First-principles data

DFT-PBEsol gives NbV2C (Cmcm) a density of states within about 0.2 eV of the Fermi level of 0.517 states/eV per atom, a shear modulus (Hill average) of 153.3 GPa, a Young's modulus (Hill average) of 384.8 GPa, a Poisson's ratio (Hill average) of 0.255, a longitudinal speed of sound in a polycrystal of 7.934 km/s and a transverse speed of sound in a polycrystal of 4.550 km/s.

DFT-r2SCAN predicts that the (110) surface of Fe4CoGa (P4/mmm) (8.1 Å film) has a density of states within about 0.2 eV of the Fermi level of 0.583 states/eV per atom, a spin polarisation near the Fermi level of -42.74 % and a largest spin moment on one atom of 3.003 μB.

DFT-HSE06 gives Ni2Sn3(10-11) surface (R-3c) (film 10.5 angstroms in thickness) a work function of 4.2 eV.

r2SCAN+D3(BJ) predicts that uranyl dichloride (R-3m) has a volume of 20 Å³/atom. Experimentally, UO2Cl2 (Pnma) has a volume of 20.99 Å³/atom (diffraction).

DFT-r2SCAN gives a neutral Ir vacancy in BaIr4Ge6 (I-42m) (supercell of 33 atoms) a density of states within about 0.4 eV of the Fermi level of 0.280 states/eV per atom.

DFT-HSE06 gives In6PAs5 (Cm) a calculated band gap of 0.5 eV.

DFT-r2SCAN predicts that V substituting for W in W2RhCo (I4/mmm) (1 in 16) has a density of states within about 0.4 eV of the Fermi level of 0.570 states/eV per atom.

DFT (LDA) predicts that Bi substituting for Cd in LiCd2GaS4 (I-42m) (1 in 8) (remark: doubtful: the moment doesn't fit the electron count, so bands are partly filled on this k-mesh) has a net spin moment of the cell of 0.765 μB and a largest spin moment on one atom of 0.136 μB.

PBEsol+D3 gives a neutral O vacancy (site 2 of 3) in Sr2AlBiO6 (P21/c) (40-atom cell, from the pure elements) (remark: doubtful: it includes the strain energy of another functional's geometry) a defect formation energy of 1.8 eV.

DFT-r2SCAN predicts that a P atom occupying a Se lattice site (site 3 of 4) in TiSnS2Se2 (P3m1) (1/16 substitution) (remark: doubtful: the moment doesn't fit the electron count, so bands are partly filled on this k-mesh) has a net spin moment of the cell of 0.779 μB and a largest spin moment on one atom of 0.203 μB.

SevenNet-l3i5 (machine-learned potential) gives CuAl11(100) surface (C2/m) (film 21.7 angstroms in thickness) a surface energy of 0.6 J/m2.

DFT-r2SCAN predicts that Sr3Zn6Al3SiGe2 (C2) has a density of states within about 0.4 eV of the Fermi level of 0.210 states/eV per atom and an energy of mixing from SrZn2AlSi and SrZn2AlGe in the Imm2 structure of 0.414 meV/atom.